Simulation summary

[DFT-LDA] TiMo2Si3Ge3 (space group C2): cell volume per atom = 14.1 A^3/atom
[MACE-MPA-0 (machine-learned potential)] GdNaS2 (space group R-3m): cell volume per atom = 23.6 A^3/atom [experimental value: volume 23.11 Å³/atom (304 K, diffraction)]
[r2SCAN+rVV10] C5FeSe5 (space group C2/c), +2% biaxial strain parallel to (100): cell volume per atom = 25.0 A^3/atom
[r2SCAN meta-GGA] BaSiCl6 (space group Fm-3m): cell volume per atom = 36.3 A^3/atom
[MACE-MPA-0 (machine-learned potential)] MgNi2Ga (space group P4/mmm): cell volume per atom = 13.2 A^3/atom
[rev-vdW-DF2] NbP6O12 (space group R-3), +2.4% biaxial strain in the (0001) plane: cell volume per atom = 15.1 A^3/atom
[GGA-PBEsol] MgMnCu4Zn2 (space group P4/mmm), -1.5% biaxial strain parallel to (100): cell volume per atom = 12.6 A^3/atom
[PBE+U] Ba4MgCr5O15 (space group P2/m): cell volume per atom = 12.2 A^3/atom
[r2SCAN meta-GGA] FeCo6Ga3 (space group P21/m), -3% uniaxial strain along [100]: cell volume per atom = 11.4 A^3/atom
[r2SCAN meta-GGA] Hf4Pd4TlInSb2 (space group I-4): cell volume per atom = 21.1 A^3/atom
[PET-OMAD-S (machine-learned potential)] Cd2HgMg2S4Se (space group Imm2): cell volume per atom = 19.6 A^3/atom
[GGA-PBEsol] Zr2Nb5 (space group I4/mmm): cell volume per atom = 18.8 A^3/atom
[r2SCAN+rVV10] Kr (space group Fm-3m), at 4 gigapascals: cell volume per atom = 31.8 A^3/atom
[r2SCAN meta-GGA] Ca2ZnSb2 (space group C2/m), +1% biaxial strain parallel to (010): cell volume per atom = 27.8 A^3/atom
[SG4] Ni2Al (space group Pnma): cell volume per atom = 11.2 A^3/atom
[r2SCAN+rVV10] ordered In0.5Al0.5S (space group Ima2): cell volume per atom = 23.4 A^3/atom
[r2SCAN meta-GGA] Mn5CoNi (space group R3m), -1% biaxial strain parallel to (0001): cell volume per atom = 10.2 A^3/atom
[GGA-PBEsol] Ta2Ni3 (space group P4/nmm), +0.5% biaxial strain parallel to (001): cell volume per atom = 13.4 A^3/atom
[MACE-MPA-0 (machine-learned potential)] CaS (space group P6_3/mmc): cell volume per atom = 28.7 A^3/atom [experimental value: CaS (Fm-3m): volume 23.03 Å³/atom (diffraction)]
[GGA-PBEsol] NaScS2 (space group R-3m): cell volume per atom = 19.7 A^3/atom
[r2SCAN meta-GGA] MgBi2O4 (space group C2/m): cell volume per atom = 14.4 A^3/atom
[PET-MAD-S 1.6 (machine-learned potential)] TaMo6 (space group Fmmm): cell volume per atom = 16.1 A^3/atom
[PET-MAD-S 1.6 (machine-learned potential)] PtCu3 (space group P4/nmm): cell volume per atom = 12.5 A^3/atom
[r2SCAN meta-GGA] La5TiSe4 (space group I4/m): cell volume per atom = 29.7 A^3/atom